Crystal & Space group & Case & Theory & Remark & Result & expt. \\
\hline
clean ruthenium (0001) surface & - & reaction Ru(tmm)(CO)3 → C7H5O3Ru* + H* (by C-H scission; Ru(tmm)(CO)3 = tricarbonyl(trimethylenemethane)ruthenium), supercell area of 1.01 nm² & optB88-vdW//r²SCAN+rVV10 & r2SCAN+rVV10 missed its lab check on barriers & E_TS relative to the separated reactants -2.72 eV & - \\
gas-phase reaction MoO2(acac)2 → MoO2(acac) + acac & - & acac: acetylacetonate & a collision-limit estimate on ωB97M(2)//PBE0-D3(BJ) with Lindemann falloff & not checked against measurements & log10 of the upper-bound rate coefficient in s⁻¹ (300 °C, 100 Pa N2 buffer gas) -8.4 & - \\
chd adsorbed on Al-terminated RuAl(100) & - & chd: 1,3-cyclohexadiene & optB88-vdW//rev-vdW-DF2 & the same calculation in rev-vdW-DF2 missed its lab check & chemisorption or physisorption energy (negative if bound) -1.82 eV; formation energy ΔE_f with respect to gaseous CH4 and H2 4.69 eV & - \\
amorphous SiO2 with a surface OH concentration of 4.1 × 10¹⁴ cm⁻² & - & etch step (*O)2SiF2 + HF(g) → (*O)SiF3 + *OH (HF breaking the Si-O back bond, with a neighbouring group of the surface as the proton's relay; once the site has reacted with 1 HF), bonded neighbors of one Si in the initial state: F (1.57 Å), F (1.57 Å), O (1.61 Å), O (1.61 Å), lateral cell area 1.45 nm² & transition-state theory on r²SCAN+rVV10 & this method missed its lab check on barriers; a higher saddle may lie on the way; one patch of a glass that a learned potential made; one site of one small amorphous model; the surface is metastable, as it has a lower form & log10 of the pseudo-first-order rate constant in s⁻¹ per free site, from the gas at 1 Torr and 250 °C -8.2; log10 of the pseudo-first-order rate constant in s⁻¹ per free site, from the gas at 1 Torr and 600 °C -4.3; log10 of the unimolecular rate constant in s⁻¹ at 25 °C, adsorbed state to transition state -18.6; log10 of the unimolecular rate constant in s⁻¹ at 250 °C, adsorbed state to transition state -5.8; log10 of the unimolecular rate constant in s⁻¹ at 600 °C, adsorbed state to transition state 1.0 & - \\
amorphous multicomponent oxide with In, Ga and Zn cations in a mole ratio of 2:1:1 & - & nearest metal to an H on metal at interstitial H (charge -1) & r2SCAN meta-GGA & such values missed their lab check; a learned potential made the glass; some sites include a lasting rearrangement of the glass; most sites probably have a lower form & average magnitude of C_Q(⁶⁷Zn) over 10 such Zn sites 19.7 MHz; ⁶⁷Zn C_Q magnitude (min of 10 Zn sites) 8.9 MHz; max abs(C_Q) of ⁶⁷Zn over 10 sites where the atom is Zn 31.1 MHz; spread (1 s.d.) in the absolute value of the nuclear quadrupole coupling constant C_Q of ⁶⁷Zn among 10 sites where the atom is zinc 7.7 MHz; absolute ⁷¹Ga C_Q (mean of 7 sites where that metal is Ga) 16.1 MHz; smallest magnitude of the ⁷¹Ga quadrupole coupling constant C_Q over 7 sites where the metal is Ga 2.6 MHz & - \\
amorphous InGaZnO4 (a-InGaZnO4) & - & O atom (bonded to 2 In and 1 Ga; 3.62 Å from the defect) at an O vacancy holding one H (charge +1; as H on metal; the missing O was bonded to 2 In and 1 Zn; nearest metals In at 2.0 Å, In at 2.2 Å, Zn at 2.6 Å, Ga at 3.4 Å and Ga at 3.6 Å) & r2SCAN meta-GGA & such values missed their lab check; a learned potential made the glass; includes a lasting rearrangement of the glass & electric quadrupole coupling constant C_Q of the O-17 nucleus 6.07 MHz; quadrupole asymmetry parameter η 0.33 & - \\
vapor-phase elimination of atomic Cl from ScCl2Br to give ScClBr & - & - & CCSD(T)//ωB97X-D3(BJ) & not checked against measurements & bond strength (BDE, 0 K) 5.41 eV & - \\
amorphous multicomponent oxide with In, Ga and Zn cations in a mole ratio of 2:1:2 & - & Zn atom (bonded to 5 O at 1.96 to 2.49 Å), pristine structure from quench run 4 & r²SCAN with semicore states & such values missed their lab check; a learned potential made the glass & QCC C_Q for Zn-67 -21.2 MHz & - \\
5-layer stack of WSe2 in AbA CaC BcB CbC BaB stacking & - & sites labeled bottom to top, uppercase for anions and lowercase for cations & HSE06-D3(BJ) on r²SCAN+rVV10 geometries & not checked against measurements & electrostatic potential of the top vacuum region relative to the bottom one 46.1 mV; 2D polarization P_z (+z upward, normal to the layers) 0.408 pC/m & - \\
a-HfO2 with an OH site density of 6.7 sites/nm² & - & reaction O-H* + TiCl4 → O-TiCl3* + HCl, 1.19 nm² surface unit cell, gas-phase pressure of 10 Pa & transition-state theory on optB88-vdW//r²SCAN+rVV10 & r2SCAN+rVV10 missed its lab check on sticking probabilities; one patch of a glass that a learned potential made & log10(k_−1/s⁻¹) for the reverse step at 250 °C 7.8; log10 of the reaction probability per surface collision at 250 °C 0.0 & - \\
Si(001)-(2×1):H at an in-plane strain of +1.5% & - & reaction H* + H* → H2(g) (recombinative desorption) with one atom from each of two neighbouring top atoms that aren't dimerised (SiH-H and SiH-H), surface supercell of 2.44 nm² & HSE06-D3(BJ)//r²SCAN+rVV10 & r2SCAN+rVV10 missed its lab check on barriers; a lower path may exist & ΔE‡ 2.69 eV; reverse barrier from the adsorbed products 2.47 eV & - \\
Si(001)-2×1 surface with a single subsurface C atom beneath the reactive site, otherwise clean & - & reaction SiH2* → SiH* + H* (decomposition of an adsorbed fragment; the group's H moves to a surface Si atom that is bonded to its site) bridging neighbouring atoms of two dimers in one row (Si and Si), surface supercell of 2.36 nm² & transition-state theory on HSE06-D3(BJ)//r²SCAN+rVV10 & r2SCAN+rVV10 missed its lab check on barriers; a state with two lone dangling bonds may have a lower, spin-polarized form & log10 of the rate coefficient for crossing the barrier, in s⁻¹, at 400 °C 8.3; log10 of the rate coefficient for crossing the barrier, in s⁻¹, at 600 °C 9.3; log10 of the rate coefficient for crossing the barrier, in s⁻¹, at 800 °C 10.0; log10 of the rate coefficient for crossing the barrier, in s⁻¹, at 1000 °C 10.4 & - \\
free pair of neutral beryllium and tantalum atoms & - & lowest state identified, atoms colliding head-on, vs. initial relative kinetic energy & scalar-relativistic CCSD(T) & not checked against measurements; lacks spin-orbit coupling, which matters here & apsis of the collision at 1 eV 1.849 Å; apsis of the collision at 3 eV 1.616 Å; apsis of the collision at 10 eV 1.312 Å; apsis of the collision at 30 eV 1.044 Å; apsis of the collision at 100 eV 0.792 Å & - \\
BaAu2In2 & Pnma, no. 62 & c > a > b & r2SCAN meta-GGA & - & length of lattice vector a 8.835 Å; b-axis length 4.763 Å; lattice constant c 12.484 Å & a = 8.755, b = 4.712, c = 12.368 Å (293 K, diffraction, on the paper's own axes) \\
clean tungsten (110) surface & - & WCl5 adsorbed on a full inhibitor layer of (dimethylamino)trimethylsilane (bound by SiMe3(NMe2) → SiC5H14N* + ½ H2; 2.0 per nm²), less one molecule per cell,, 1.48 nm² surface unit cell, gas-phase pressure of 10 Pa & transition-state theory on r²SCAN+rVV10 & not checked against measurements; with estimated vibrations & log10 of the fractional coverage of physisorbed or chemisorbed intact molecules in equilibrium with the gas at 400 °C, not counting reactions 0.0 & - \\
surface reaction CNH_ads → NH_ads + C_ads at the Ni/Si-terminated (111) surface of NiSi & - & - & harmonic transition-state theory on RPBE//rev-vdW-DF2 & - & decadic logarithm of the forward rate coefficient in s⁻¹ at 200 °C -2.5; decadic logarithm of the forward rate coefficient in s⁻¹ at 300 °C 0.2; decadic logarithm of the forward rate coefficient in s⁻¹ at 400 °C 2.1 & - \\
aqueous cleavage of the Si-O bond of Si(CH3)-O at a corner of the cage Si4O6, whose other corners bear H (a cluster model of a low-k organosilicate) by HF with H3O⁺ & - & microsolvated by 3 additional H2O, c(preassociated etchant) = 1 mol/L, associative path & PBE0-D3(BJ)/SMD//B3LYP-D4 & this method missed its lab check & ΔG_RC relative to isolated reactants (T = 25 °C) 28.9 kJ/mol; free energy ΔG of the reaction intermediate referenced to infinitely separated reactants (adduct, 25 °C) 71.3 kJ/mol; ΔG(separated reactants → TS2) for Si–O bond cleavage with 2 transfers of H at 25 °C 75.8 kJ/mol; ΔG_PC relative to isolated reactants (T = 25 °C) -51.9 kJ/mol & - \\
CoCl(g) + e⁻ → Co⁻(g) + Cl(g) & - & - & r²SCAN-D4//ωB97X-D3(BJ) & not checked against measurements; the double hybrid and the other functionals disagree & thermodynamic energy threshold E_thr at 0 K 3.05 eV & - \\
the gas-phase reaction AsBr → As + Br & - & - & CCSD(T)//PBE0-D3(BJ) & - & bond dissociation energy at 298 K (as an enthalpy) 240.0 kJ/mol & - \\
ionizing collision of an electron with a free TaCl4(OAc) molecule producing TaCl3(OAc) + Cl⁺ + 2e & - & - & B2GP-PLYP-D3(BJ)//ωB97X-D3(BJ) & not checked against measurements & thermodynamic energy threshold E_thr at 0 K 16.88 eV & - \\
amorphous silicon oxycarbide with 9% C and no H (modelled as Si42C10O64) & - & one Ar atom, at one cell's bottleneck, in a ring of 12 Si, 1 C and 11 O atoms, centred 2.79 Å from the nearest atom of the undisturbed glass, closest contact Ar to O 2.88 Å & rev-vdW-DF2 on r²SCAN+rVV10 geometries & not checked against measurements; the glass is a bond-switching model; the top is approximate, as no saddle converged & bottleneck energy of the easiest permeation path through the glass, relative to the permeant in vacuum 0.05 eV; diffusion barrier (highest point on the lowest-barrier path through the glass, relative to the lowest-energy site) 0.30 eV & - \\
free pair of neutral hydrogen and palladium atoms & - & lowest electronic state found, classical scattering, repulsive part of the potential, vs. center-of-mass energy & scalar-relativistic ωB97M-V & not checked against measurements & transport cross section at 100 eV 1.02 Å²; transport cross section at 300 eV 0.510 Å²; transport cross section at 1000 eV 0.185 Å²; transport cross section at 3000 eV 0.0588 Å² & - \\
dissociation of adsorbed SiHCl3 into adsorbed SiCl3 and H on Rh(111) & - & - & r²SCAN+rVV10//rev-vdW-DF2 & not checked against measurements; the slab's lower magnetic state isn't used & ΔE_r (each adsorbed species calculated separately) -1.97 eV & - \\
PSG with a cation fraction P/(P + Si) of 1/9 (model Si32P4O74) & - & reaction Si-O + H2O → Si-OH + H-O of one molecule with one Si-O bond, one scissile bond of 1.62 Å selected for a low-lying transition state, with 4 O around the target Si and 2 Si around the leaving O, whose other bond is at 132° to it & rev-vdW-DF2 on r²SCAN+rVV10 geometries & not checked against measurements; the glass is a bond-switching model & encounter complex energy relative to the infinitely separated molecule and glass -0.49 eV & - \\
clean anatase TiO2(101) surface & - & surface Ti atom (bonded to 5 O; 0.9 Å below the surface's top heavy atom; one of 6 alike) & PBEsol ΔSCF on r²SCAN+rVV10 geometries & less sure for a transition metal in a compound & binding energy offset of the titanium 2p3/2 photoemission peak from the substrate's own peak -0.12 eV & - \\
gas-phase reaction InEt2(hmds) + NH3 → InEt2(NH2) + SiMe3(NHSiMe3) & - & hmds: bis(trimethylsilyl)amido & transition-state theory on PBE0-D3(BJ) & not checked against measurements; the saddle lies below the separated products; the barrier from the reactants' complex may be much higher & decadic logarithm of the rate per molecule (s⁻¹) at T = 200 °C with 100 Pa of the co-reactant 1.7; decadic logarithm of the rate per molecule (s⁻¹) at T = 300 °C with 100 Pa of the co-reactant 1.8; decadic logarithm of the rate per molecule (s⁻¹) at T = 400 °C with 100 Pa of the co-reactant 1.8 & - \\
gaseous GeCl3Br⁺ & - & doublet, cation of: bromotrichlorogermane & ωB97X-D3(BJ) & - & largest chlorine–germanium–chlorine bond angle 118 deg & - \\
Ti(CH3NCH2)(N(CH3)2)Cl2 adsorbed on the Al-terminated (110) surface of Al3Ti & - & - & rev-vdW-DF2 & - & length of the longest C-N bond within the adsorbed species 1.50 Å; length of the longest Ti-Cl bond within the adsorbed species 2.40 Å & - \\
O vacancy near an interface of the Hf0.5Zr0.5O2/SiO2/Si(001) stack & - & 0.1 Å into the amorphous Hf0.5Zr0.5O2 from interface 3, the second interface of SiO2 with Hf0.5Zr0.5O2, at a site bonded to 1 Si + 1 Zr & HISS & one site in one model; one charge is only metastable; the same calculation in HSE06 missed its lab check & +1/0 trap level above the silicon valence band edge -0.86 eV & - \\
BP & F-43m, no. 216 & perfect 0° (screw) dislocation, Burgers vector 1/2⟨110⟩, line along ⟨110⟩, core structure: glide set, reconstructed with a double period, dipole array with cores 16 Å apart & r2SCAN meta-GGA & not checked against measurements & minimum B-P bond length in the core 1.88 Å; d_max(B–P) at the core 2.14 Å; d_P-P (core) 2.48 Å; d_B-B (core) 1.94 Å & - \\
gaseous SbFBr⁻ & - & singlet, anion of: bromofluoroantimony & r²SCAN-D4//ωB97X-D3(BJ) & a ground state's spin is unsure & electronic energy difference (triplet minus singlet) -0.08 eV & - \\
reaction 3 MoH2Cp2(g) + 1/3 Si3H8(g) → Mo3Si(s) + 6 CpH(g) + 4/3 H2(g) & - & - & rev-vdW-DF2 & this method missed its lab check, putting depositions too far uphill & reaction energy without zero-point or thermal corrections -0.87 eV; reaction free energy at 200 °C with each gas at 1 bar -3.73 eV; reaction free energy at 300 °C with each gas at 1 bar -4.36 eV; reaction free energy at 400 °C with each gas at 1 bar -4.97 eV & - \\